trigonal Cd$_3$Hg$_2$ZnTe$_6$ [P3m1, trigonal]
functional: Stillinger-Weber (force field)
mean atomic volume: 32.8 Å3/atom

orthorhombic Fe$_3$Co$_3$Pt$_2$ [Fmmm, orthorhombic], ε$_{biax}$ = -1.5% in the (010) plane
functional: SevenNet-l3i5 (machine-learned potential)
mean atomic volume: 12.3 Å3/atom

orthorhombic MgCd$_3$Hf$_4$Bi$_4$ [Amm2, orthorhombic]
functional: r2SCAN
mean atomic volume: 24.7 Å3/atom

tetragonal Pt$_6$AgAu [P4/mmm, tetragonal], ε$_{biax}$ = -1.5% in the (001) plane
functional: r²SCAN-L
mean atomic volume: 16.0 Å3/atom

rhombohedral LaPdCuZn [R3m, rhombohedral], ε$_{biax}$ = -0.5% in the (0001) plane
functional: PET-OMat-S (machine-learned potential)
mean atomic volume: 20.3 Å3/atom

InGaAl3Sb5 [Cm], +0.8% biaxial strain in the (001) plane
functional: PET-OMat-S+D3(BJ) (machine-learned potential)
mean atomic volume: 30.4 Å3/atom

orthorhombic B$_6$NP$_5$ [Pmm2, orthorhombic], ε$_{biax}$ = -3% in the (001) plane
functional: PBEsol
mean atomic volume: 10.1 Å3/atom

monoclinic VHf$_2$SeS$_5$ [Cm, monoclinic], under 2 GPa
functional: rVV10
mean atomic volume: 20.7 Å3/atom

cubic BaZrIrAl [F$\bar{4}$3m, cubic]
functional: HSE06
mean atomic volume: 20.4 Å3/atom

tetragonal Ba$_2$ZrTiO$_6$ [P4/mmm, tetragonal]
functional: LDA
mean atomic volume: 13.3 Å3/atom

tetragonal HgGaSe$_2$ [I4/mcm, tetragonal]
functional: GAM
mean atomic volume: 29.4 Å3/atom

rhombohedral BaSc$_2$FeO$_6$ [R$\bar{3}$, rhombohedral]
functional: PBEsol
mean atomic volume: 13.0 Å3/atom

trigonal SrNb$_2$O$_6$ (strontium metaniobate) [P$\bar{3}$1m, trigonal]
functional: r2SCAN
mean atomic volume: 14.4 Å3/atom
experiment: SrNb2O6 (P21/c): volume 13.18 Å³/atom (diffraction)

SrCaSnP2 [Cmc21]
functional: AM05
mean atomic volume: 26.4 Å3/atom

Cs5AuO2Se [P4/mmm]
functional: HSE06
mean atomic volume: 37.9 Å3/atom

SrPtF6 [Fm-3m]
functional: SevenNet-0 (machine-learned potential)
mean atomic volume: 20.9 Å3/atom

monoclinic C$_5$FeO$_5$ [C2/c, monoclinic], under 2 GPa
functional: rVV10
mean atomic volume: 13.5 Å3/atom
experiment: C5FeO5 (C2/c) at ambient pressure: volume 16.01 Å³/atom (diffraction)

tetragonal SrIn$_4$Ge$_3$ [P4/mmm, tetragonal]
functional: r2SCAN
mean atomic volume: 25.9 Å3/atom

hexagonal YPdCd [P$\bar{6}$2m, hexagonal]
functional: r2SCAN
mean atomic volume: 21.6 Å3/atom

Ca8Ir [Fm-3m]
functional: SG4
mean atomic volume: 37.9 Å3/atom

MAX-phase Zr$_2$InN, under uniaxial strain of -1% in the [0001] direction
functional: r²SCAN+SOC
mean atomic volume: 17.4 Å3/atom

rhombohedral AgCuCl$_6$ [R$\bar{3}$, rhombohedral], under 1.5 GPa
functional: PBEsol
mean atomic volume: 20.4 Å3/atom

orthorhombic In$_6$PAs$_5$ [C222, orthorhombic], ε$_{biax}$ = +2% in the (100) plane
functional: GFN1-xTB (tight binding)
mean atomic volume: 28.1 Å3/atom

K3NaCl8F4 [I4/mmm]
functional: HSE06
mean atomic volume: 24.1 Å3/atom

AuSn2 [Pbca]
functional: PBEsol
mean atomic volume: 24.0 Å3/atom
experiment: volume 23.88 Å³/atom (diffraction)

tetragonal VCrPt$_6$ [P4/mmm, tetragonal]
functional: SevenNet-l3i5 (machine-learned potential)
mean atomic volume: 15.1 Å3/atom

orthorhombic CdSnSb$_2$ [Amm2, orthorhombic]
functional: PET-OMat-S (machine-learned potential)
mean atomic volume: 36.5 Å3/atom

MgGeAs2 [I-42d], -1.2% biaxial strain in the (100) plane
functional: PBEsol
mean atomic volume: 24.4 Å3/atom

tetragonal SnC$_9$Si$_2$ [P$\bar{4}$m2, tetragonal]
functional: PBEsol
mean atomic volume: 8.6 Å3/atom

trigonal Al$_3$PAs$_2$ [P$\bar{3}$m1, trigonal]
functional: rVV10
mean atomic volume: 18.5 Å3/atom

orthorhombic HfZr$_3$Ti$_4$Ge$_4$ [Amm2, orthorhombic]
functional: PBEsol
mean atomic volume: 17.5 Å3/atom

beta-acetonitrile (C$_2$H$_3$N) [Cmc2$_1$, orthorhombic], under 1 GPa
functional: r²SCAN+D3(BJ)
mean atomic volume: 8.9 Å3/atom
experiment: C2H3N (Cmc21) at ambient pressure: volume 10.74 Å³/atom (206 K, diffraction)